First-principles data

1. ordered MoS₀.₂₅Te₁.₇₅ (space group P3m1, No. 156), (0001) biaxial strain, ε = +1.2%: rev-vdW-DF2 lattice parameter a 3.529 Å, unit cell dimension c 27.50 Å, crystal density 7.328 g/cc, nearest-neighbor distance averaged over all atoms 2.690 Å, minimum first-shell coordination distance d_min of Te 2.729 Å, maximum first-shell Te–neighbour separation r_max 2.748 Å
2. ordered Hf₀.₅Ti₀.₅N (space group P6̄m2, No. 187), (112̄0) biaxial strain, ε = -3%: GGA-PBEsol lattice parameter a 2.975 Å, unit cell dimension c 5.065 Å, crystal density 10.63 g/cc, nearest-neighbor distance averaged over all atoms 2.100 Å, minimum first-shell coordination distance d_min of Hf 2.158 Å, maximum first-shell Hf–neighbour separation r_max 2.195 Å
3. SnLa₂SrO₆ (space group P2₁/c, No. 14), at a pressure of 1.5 GPa: GGA-PBEsol lattice parameter a 9.043 Å, b 5.633 Å, unit cell dimension c 5.978 Å, crystal density 6.328 g/cc, nearest-neighbor distance averaged over all atoms 2.167 Å, minimum first-shell coordination distance d_min of La 2.240 Å
4. Fe₂TiC (space group Fm3̄m, No. 225): GGA-PBEsol lattice parameter a 5.324 Å, crystal density 7.550 g/cc, nearest-neighbor distance averaged over all atoms 2.305 Å
5. B2 ZnAu (space group Pm3̄m, No. 221): GGA-PBEsol lattice parameter a 3.124 Å, crystal density 14.29 g/cc, nearest-neighbor distance averaged over all atoms 2.705 Å; vs expt.: a = 3.151 Å (single crystal, 286 K, X-ray diffraction)
6. WGeSiO₆ (space group P2, No. 3), [001] axis strained uniaxially by +3%: GGA-PBE lattice parameter a 4.709 Å, b 6.412 Å, unit cell dimension c 5.500 Å, crystal density 4.234 g/cc, nearest-neighbor distance averaged over all atoms 1.707 Å, minimum first-shell coordination distance d_min of Si 1.642 Å
7. HfSiTe (space group P4/nmm, No. 129), [110] axis strained uniaxially by -3%: PBE+D3(BJ) lattice parameter a 3.583 Å, unit cell dimension c 9.722 Å, crystal density 8.894 g/cc, nearest-neighbor distance averaged over all atoms 2.703 Å, minimum first-shell coordination distance d_min of Te 2.854 Å, maximum first-shell Te–neighbour separation r_max 2.919 Å; vs expt.: unstrained HfSiTe (P4/nmm): a = 3.67, c = 9.73 Å (diffraction), density = 8.47 g/cm³ (calculated from lattice parameters)
8. HfAl₂BaO₆ (space group P4/mmm, No. 123): r²SCAN lattice parameter a 3.741 Å, unit cell dimension c 7.449 Å, crystal density 7.420 g/cc, nearest-neighbor distance averaged over all atoms 1.993 Å
9. Al₃In₃PAs₅ (space group P3m1, No. 156): DFT-LDA lattice parameter a 4.103 Å, unit cell dimension c 20.13 Å, crystal density 4.701 g/cc, nearest-neighbor distance averaged over all atoms 2.472 Å, minimum first-shell coordination distance d_min of In 2.561 Å, maximum first-shell In–neighbour separation r_max 2.614 Å
10. Cd2SeTe (space group P-6m2): GGA-PBE lattice parameter a 4.196 Å, unit cell dimension c 6.913 Å, crystal density 6.797 g/cc, nearest-neighbor distance averaged over all atoms 2.951 Å, minimum first-shell coordination distance d_min of Te 3.028 Å, maximum first-shell Te–neighbour separation r_max 3.028 Å
11. Ga₅N₂Sb₂As (space group C2, No. 5): GGA-PBEsol lattice parameter a 11.80 Å, b 5.329 Å, unit cell dimension c 8.411 Å, crystal density 6.063 g/cc, nearest-neighbor distance averaged over all atoms 2.160 Å, β (conventional cell) 134.0 deg
12. SnMoSe4 (space group P-6m2), +2.25% biaxial strain in the (0001) plane: rev-vdW-DF2 lattice parameter a 3.599 Å, unit cell dimension c 12.55 Å, crystal density 6.257 g/cc, nearest-neighbor distance averaged over all atoms 2.671 Å, minimum first-shell coordination distance d_min of Mo 2.612 Å, maximum first-shell Mo–neighbour separation r_max 2.612 Å